Simulation summary

Ta<sub>2</sub>WVSe<sub>8</sub> in P3m1 | r2SCAN+rVV10 | ΔH<sub>f</sub>: -0.81 eV/atom
Hf<sub>5</sub>Sc<sub>2</sub>N<sub>3</sub> in R-3m, fixed Hf<sub>5</sub>Tl<sub>2</sub>N<sub>3</sub> cell | PBEsol | D(E) averaged from about 0.2 eV below to about 0.2 eV above E<sub>F</sub>: 0.712 states/eV per atom
ZrSiC2 in Pmm2 | MS2 | ΔH<sub>f</sub>: 0.45 eV/atom
ordered HfPtS<sub>1.5</sub>Se<sub>2.5</sub> in P3m1, pressure: 4 GPa | HLE17 | computed bandgap energy: 0.00 eV
N in R-3c, shear strain of +3.6% between the [1-100] and [11-20] directions | GW (G₀W₀@r2SCAN) | computed direct band gap: 13.63 eV [expt.: N2 (Pa-3): optical gap = 8.5 eV (film, 6 K, VUV absorption)]
SrMg<sub>2</sub>Pt in Cmcm | PET-OMat-S (machine-learned potential) (remark: without LO-TO splitting) | highest phonon wavenumber at q = 0 (without LO–TO splitting): 259 cm-1
Ni<sub>3</sub>Si<sub>4</sub> in C2/m, +1.2% isotropic strain within the (010) plane | PBEsol | average volume per atom: 12.6 Å^3/atom
Y<sub>2</sub>Si<sub>2</sub>O<sub>7</sub> in P2<sub>1</sub>/m, -1% isotropic strain within the (010) plane | PBEsol | average volume per atom: 12.6 Å^3/atom [expt.: unstrained Y2Si2O7 (P21/m): volume = 12.79 Å³/atom (diffraction)]
Ca<sub>2</sub>SnTe<sub>5</sub> in Cm, fixed Ba<sub>2</sub>SnTe<sub>5</sub> cell | PBEsol | D(E) averaged from about 0.2 eV below to about 0.2 eV above E<sub>F</sub>: 0.114 states/eV per atom
MoPtSe<sub>2</sub>Te<sub>2</sub> in P-3m1, fixed HfPtSe<sub>2</sub>Te<sub>2</sub> cell | vdW-DF-cx (remark: doubtful: the average over energy may be far from the value at the Fermi level itself, and can even change the other way) | D(E) averaged from about 0.2 eV below to about 0.2 eV above E<sub>F</sub>: 0.500 states/eV per atom
In3Ag2Co2Sb3 in P3m1, -3.6% uniaxial strain along [1-100], other dimensions held | r2SCAN | ⟨d<sub>NN</sub>⟩: 2.634 Å | shortest center-to-vertex distance in the In coordination polyhedron: 2.592 Å | distance from In to its farthest first-shell neighbor: 3.123 Å
NbCo2Pt in Fm-3m | r2SCAN | D(E) averaged from about 0.2 eV below to about 0.2 eV above E<sub>F</sub>: 0.861 states/eV per atom | Fermi-surface average of v<sub>F</sub>: 3.616 10⁵ m/s | spin polarization near the Fermi level: -16.27 % | maximum spin magnetic moment on a single atom: 1.824 Bohr magnetons
C<sub>2</sub>N<sub>2</sub>Te<sub>3</sub> in Pnma | r2SCAN+rVV10 | a: 10.17 Å | lattice parameter b: 14.62 Å | c-axis length: 4.758 Å | density ρ: 4.085 g cm⁻³ | ⟨d<sub>NN</sub>⟩: 1.644 Å
Pt<sub>2</sub>CoRu<sub>5</sub>Al<sub>8</sub> in I4/mmm, (100) biaxial strain, ε<sub>∥</sub> = +2%, ε<sub>⊥</sub> = 0 | r2SCAN | D(E) averaged from about 0.4 eV below to about 0.4 eV above E<sub>F</sub>: 0.470 states/eV per atom | energy difference ΔE with respect to the unstrained lattice: 15.95 meV atom⁻¹ | average of the two in-plane principal stresses (tension taken as positive): 9.261 GPa
hexagonal close-packed Ni | EAM (force field) | average volume per atom: 10.9 Å^3/atom [expt.: Ni (Fm-3m): volume = 10.94 Å³/atom (diffraction)]
Rb<sub>2</sub>Ga<sub>2</sub>As<sub>2</sub>O in C2/m | revM11 | computed direct band gap: 6.099 eV | optical transition energy (median): 9.941 eV